Computed values

r2SCAN+rVV10 predicts that CdGaSbTe (I2_12_12_1) has a volume per atom of 31.5 Å^3/atom.

r2SCAN+rVV10 gives Tl2PbW2O8 (R-3m) a formation energy per atom of -1.89 eV per atom.

DFT (r2SCAN) gives CuAlSnSe4 (I-4) a theoretical direct band gap of 0.95 eV.

DFT (r2SCAN) gives a neutral zirconium monovacancy (V(Zr)) in ZrAu4 (Pnma) a change in total cell magnetization due to one vacancy of 0.00 μB.

r2SCAN+U predicts that Li4MnW3O12 (P2) has a formation energy per atom of -2.28 eV per atom.

the study of doping limits (r2SCAN+rVV10, against HSE06's band edges) predicts that BiInO4 (P2/c) has a p-type dopability limit above the valence band edge of 1.69 eV and an E_C − E_F at the n-type doping limit of -1.55 eV.

DFT (r2SCAN) predicts that a dilute Ni solute in Al2Ti5N3 (R-3m) has a dissolution energy of nickel of 0.45 eV, a dissolution energy of nickel at saturation of 1.40 eV and a lattice volume change per dissolved nickel atom of -2.3 Å3.

DFT (r2SCAN) gives UCr2Al20 (Fd-3m) a maximum local magnetic moment of 2.12 μB, a magnetization of 0.18 T, an unsigned degree of spin polarisation at E_F of 18 % and a magnetic energy difference ΔE = E_other − E_FM (lowest-energy other order) of 11 meV per magnetic atom.

r2SCAN+rVV10 predicts that La2Al17 (R-3m) has a rigidity modulus of 32 GPa and a tensile modulus of 85 GPa.

DFT (r2SCAN) gives double perovskite La2MgIrO6 (001) a surface energy γ of 1.49 J m-2.

DFT (r2SCAN) gives a neutral indium monovacancy (V(In)) in BiInS2 (R-3m) a change in total cell magnetization due to one vacancy of 0.00 μB.

r2SCAN+rVV10 gives SrGeSe2 (100) (P2_1/c) an E_vac − E_VBM (semilocal DFT) of 6.39 eV and a depth of the conduction band minimum below the vacuum level in semilocal DFT of 4.54 eV.

As measured, MgTe2 (Pa-3) has a volume of 28.89 Å³/atom (diffraction). r2SCAN+rVV10 predicts that pyrite-type MgTe2 (Pa-3) has a volume per atom of 29.1 Å^3/atom.

DFT (r2SCAN) gives Lu17Al6VO36 (P1) a volume per atom of 12.2 Å^3/atom.

DFT (r2SCAN) gives NbPd2 (001) (Immm) a WF of 4.74 eV.

DFT (r2SCAN) gives GdAl3 (P6_3/mmc) a transport spin polarisation P_t (negative for minority spin) of 0.00 %, a minimum plasma energy ħω_p over all directions of 2.78 eV, a free-carrier plasma frequency along the direction where it is highest of 5.01 eV, a ρλ of 22.3 10⁻¹⁶ Ω m², a ρλ along the best axis of 12.4 10⁻¹⁶ Ω m² and a ρλ along the worst axis of 37.0 10⁻¹⁶ Ω m².